We ran optB88-vdW on NaCl-type gadolinium nitride and found that its lattice parameter a is 4.978 Å. In the lab, it shows a = 4.988 Å (B1).
We ran vdW-DF3-opt2 on sodium hexatitanate (Na2Ti6O13) (space group C2/m, No. 12) and found that its lattice parameter a is 15.090 Å, its b-axis lattice constant is 3.734 Å, its c lattice constant is 9.209 Å and its β angle is 98.79 degrees.
We ran revPBE+D3 on Li2SO4·H2O (space group P21, No. 4) and found that its lattice parameter a is 5.401 Å, its b-axis lattice constant is 4.788 Å, its c lattice constant is 8.038 Å and its β angle is 106.34 degrees. When it is measured, a = 5.455, b = 4.869, c = 8.176 Å (diffraction, on the paper's own axes).
When MoNa3O4Cl (space group P4/nmm, No. 129) is calculated with PBE+D3, the lattice parameter a is 7.476 Å and the c lattice constant is 5.305 Å. In experiments on MoNa3O4Cl (P4/nmm), a = 7.494, c = 5.341 Å (296 K, diffraction).
When TlAsS2 (space group P21/c) is calculated with BLYP (remark: it relaxed far from the starting structure), the lattice parameter a is 6.659 Å, the b-axis lattice constant is 12.176 Å, the c lattice constant is 15.396 Å and the β angle is 110.10 degrees.
When antiferroelectric potassium cyanide is calculated with B3LYP, the lattice parameter a is 4.270 Å, the b-axis lattice constant is 6.255 Å and the c lattice constant is 5.326 Å. In experiments on it, a = 4.187 Å (45 K, time-of-flight neutron powder diffraction, on the paper's own axes).
We ran MS2 on Hg3AsS4Cl (space group P63mc, No. 186) and found that its lattice parameter a is 7.452 Å and its c lattice constant is 9.424 Å. In the lab, Hg3AsS4Cl (P63mc) shows a = 7.451, c = 9.003 Å (hexagonal).
We ran BEEF-vdW on tetragonal KO2 (space group I4/mmm) and found that its lattice parameter a is 4.018 Å and its c lattice constant is 6.934 Å. As measured, it has a = 5.7 Å (C11, CaC2 type, face-centred tetragonal cell).
We ran BEEF-vdW on cobalt phosphorus trisulfide (CoPS3) (space group C2/m, No. 12) and found that its lattice parameter a is 5.808 Å, its b-axis lattice constant is 10.056 Å, its c lattice constant is 6.900 Å and its β angle is 106.81 degrees. Measurements on it find a = 5.897, b = 10.216, c = 6.664 Å (monoclinic layered, single crystal, 250 K, single-crystal neutron diffraction, on the paper's own axes).
When cubic Laves phase Ir2Ho is calculated with DFT (LDA), the lattice parameter a is 7.415 Å. Experiment gives it a = 7.503 Å (diffraction).
When otavite (CdCO3) (space group R-3c) is calculated with rev-vdW-DF2, the lattice parameter a is 4.978 Å and the c lattice constant is 16.221 Å. In experiments on it, a = 4.923, c = 16.287 Å (calcite type).
When terbium nitride (TbN) (space group Fm-3m, No. 225) is calculated with BEEF-vdW, the lattice parameter a is 4.956 Å. In the lab, it shows a = 4.93 Å (powder).
We ran DFT (r2SCAN) on calcium zinc oxysulfide (CaZnOS) (space group P63mc, No. 186) and found that its lattice parameter a is 3.751 Å and its c lattice constant is 11.334 Å. As measured, it has a = 3.757, c = 11.404 Å.
We ran r²SCAN0 on SnMgSrSe4 (space group Fdd2, No. 43) and found that its lattice parameter a is 21.904 Å, its b-axis lattice constant is 22.058 Å and its c lattice constant is 13.444 Å. In the lab, it shows a = 21.76, b = 21.858, c = 13.406 Å (293 K, diffraction, on the paper's own axes).
When bismuth niobate (BiNbO4) (space group Pnna, No. 52) is calculated with HSEsol, the lattice parameter a is 5.637 Å, the b-axis lattice constant is 11.627 Å and the c lattice constant is 4.957 Å. Experiment gives it a = 5.683, b = 11.717, c = 4.985 Å (diffraction, on the paper's own axes).
We ran optB86b-vdW on C15 V2Hf and found that its lattice parameter a is 7.250 Å. Measurements on V2Hf (Fd-3m) find a = 7.386 Å (cubic).
We ran r²SCAN+D3 on chalcopyrite copper aluminum diselenide and found that its lattice parameter a is 5.562 Å and its c lattice constant is 10.996 Å. Measurements on it find a = 5.61, c = 10.92 Å (chalcopyrite, 298 K).
We ran DFT-PBEsol on gallium trichloride (GaCl3) (space group C2/m, No. 12) and found that its lattice parameter a is 12.643 Å, its b-axis lattice constant is 6.967 Å, its c lattice constant is 7.284 Å and its β angle is 127.78 degrees.
We ran r²SCAN+rVV10 on HoB2 (space group P6/mmm) and found that its lattice parameter a is 3.272 Å and its c lattice constant is 3.819 Å. When it is measured, a = 3.279, c = 3.811 Å (AlB2 type, high-pressure synthesis).
We ran RPBE on manganese bismuth telluride (Bi2MnTe4) (space group R-3m, No. 166) (remark: it relaxed far from the starting structure) and found that its lattice parameter a is 4.399 Å and its c lattice constant is 49.605 Å. In the lab, Bi2MnTe4 (R-3m) shows a = 4.309, c = 40.679 Å (10 K, neutron powder diffraction).
We ran revTPSS on alpha-tungsten monoboride (space group I41/amd, No. 141) and found that its lattice parameter a is 3.119 Å and its c lattice constant is 16.842 Å. As measured, it has a = 3.13, c = 16.96 Å (Bg).
When rhodium silicide (RhSi) (space group P21/c, No. 14) is calculated with r²SCANh, the lattice parameter a is 4.557 Å, the b-axis lattice constant is 4.552 Å, the c lattice constant is 5.546 Å and the β angle is 115.31 degrees. Experimentally, RhSi (P21/c) has a = 4.588, b = 4.568, c = 5.535 Å (on the paper's own axes).
When rock-salt zirconium carbide (space group Fm-3m, No. 225) is calculated with DFT-PBEsol, the lattice parameter a is 4.669 Å. Experimentally, it has a = 4.7 Å.
We ran revPBE on Mn2Al3Si3O14H3 (space group P21/m, No. 11) and found that its lattice parameter a is 8.846 Å, its b-axis lattice constant is 5.855 Å, its c lattice constant is 9.865 Å and its β angle is 109.67 degrees.
We ran MS2 on indium(III) bromide (InBr3) (space group C2/m, No. 12) and found that its lattice parameter a is 6.816 Å, its b-axis lattice constant is 11.798 Å, its c lattice constant is 7.075 Å and its β angle is 107.90 degrees. As measured, it has a = 6.646, b = 11.641, c = 6.633 Å (diffraction, on the paper's own axes).
When Cs5P5Se12 (space group P-4, No. 81) is calculated with AM05, the lattice parameter a is 14.204 Å and the c lattice constant is 7.652 Å. In the lab, it shows a = 13.968, c = 7.546 Å (292 K, diffraction).
We ran DFT (r2SCAN) on W2BiErO9 (space group Pnma, No. 62) and found that its lattice parameter a is 31.889 Å, its b-axis lattice constant is 5.633 Å and its c lattice constant is 3.930 Å. Experiment gives it a = 32.112, b = 5.64, c = 3.958 Å (293 K, diffraction, on the paper's own axes).
When HfPtSn (space group F-43m) is calculated with revPBE+D3, the lattice parameter a is 6.306 Å. Experiment gives it a = 6.31 Å (diffraction).
We ran r²SCAN0 on zirconium triiodide (ZrI3) (space group Pmmn, No. 59) and found that its lattice parameter a is 6.716 Å, its b-axis lattice constant is 13.096 Å and its c lattice constant is 7.575 Å. In experiments on it, a = 6.679, b = 12.594, c = 7.292 Å (293 K, diffraction, on the paper's own axes).
When orthorhombic barium hydride is calculated with rev-vdW-DF2, the lattice parameter a is 6.742 Å, the b-axis lattice constant is 4.119 Å and the c lattice constant is 7.817 Å. Measurements on it find a = 6.782, b = 4.16, c = 7.843 Å (orthorhombic cotunnite-type, 298 K, Pnma setting, neutron powder diffraction, on the paper's own axes).
When rhombohedral germanium telluride is calculated with AM05, the lattice parameter a is 4.164 Å and the c lattice constant is 10.539 Å. As measured, it has a = 4.17, c = 10.71 Å (rhombohedral).
We ran r²SCAN+D3 on Sc3CrO6 (space group R-3) and found that its lattice parameter a is 8.748 Å and its c lattice constant is 10.179 Å. In the lab, it shows a = 8.82, c = 10.22 Å.